At the DFT (LDA) level, Ge₃As₂Sb (space group #12) (remark: doubtful: the gap is so narrow that the bands may be crossed or inverted) shows a calculated smallest direct gap of 0.088 eV. According to TPSSh, magnesium indium selenide (MgIn₂Se₄) (space group #111) has a calculated smallest direct gap of 1.878 eV. According to SOGGA, Sn₆AgBa (space group #123) has a formation energy of -0.26 eV per atom. According to evGW0@PBEsol, Rb₂AsGeH (space group #11) has a calculated band gap of 1.14 eV. According to PET-MAD-S 1.6 (machine-learned potential), HgZn₂S₂Te (space group #8) (on the lattice of Cd2HgS2Te) has a bulk modulus of 26 GPa. At the HSE06+D3(BJ) level, Ta₂SiSeTe (space group #156) shows a calculated band gap of 0.00 eV. At the DFT-r2SCAN level, Mo₅NbTi (space group #42) (-1% uniaxial strain along [010]) shows a volume of 16.0 Å³ per atom. According to DFT-PBEsol, AlCr₄Mn (space group #216) has a lowest optical phonon at the zone centre (negative if imaginary) of 193.4 cm⁻¹. At the MS-PBEl level, C₇H₅BrO₂ (space group #4) shows a mean electron effective mass of 4.23 electron masses. At the DD-r²SCANH level, wolframite-type magnesium molybdate shows a calculated smallest direct gap of 4.566 eV and a median energy of the optical transitions of 8.589 eV. In the lab, MgMoO4 (C2/m) shows a band gap of 4.97 eV (single crystal, optical absorption edge). According to DFT-r2SCAN, InPd₃ (space group #221) has a bulk modulus of 162 GPa. At the r²SCAN-L level, RhNaS₂ (space group #164) shows a hole mass (harmonic mean over directions) of 1.408 m_e.